First-principles data

fluorite ZrO₂, external pressure of 2.5 GPa | WC | electron band mass 0.79 m0
cubic perovskite PbSnO₃ (space group Pm-3m) | PBE | electron band mass 0.22 m0
Al1 La1 O7 Si2 (space group C2) | revPBE | electron band mass 0.52 m0
Cu1 K1 S3 Zr1 (space group Cmcm), ε_biax = +2% in the (100) plane | PBE (remark: doubtful) | electron band mass 0.73 m0
C2 Si1 Ti1 (space group P6₃mc), ε_biax = -2% in the (0001) plane | r²SCAN | electron band mass 0.37 m0
Cd1 Mg1 O3 Zn1 (space group P3m1), ε_biax = +2% in the (11-20) plane | r²SCAN | electron band mass 0.23 m0
Ba4 Hf1 O12 Zr3 (space group Im-3m), ε_biax = +1% in the (001) plane | LDA | electron band mass 0.47 m0
Mg1 O8 Sn1 Ta2 (space group Amm2) | r²SCAN | electron band mass 1.08 m0
chalcopyrite-type NaPN₂, ε_biax = -2.4% in the (001) plane | GLLB-SC | electron band mass 0.77 m0
TiSiO4 (space group P-421m) | WC | electron band mass 2.07 m0
zinc-blende CdSe, ε_biax = -1% in the (001) plane | PBE | electron band mass 0.05 m0 [measured: CdSe (F-43m): electron mass = 0.119 m_e (film, doped, 10.5 nm, 4.2 K, cyclotron resonance)]
tetragonal chalcocite (Cu₂S), +0.5% [110] uniaxial strain | LDA | electron band mass 0.25 m0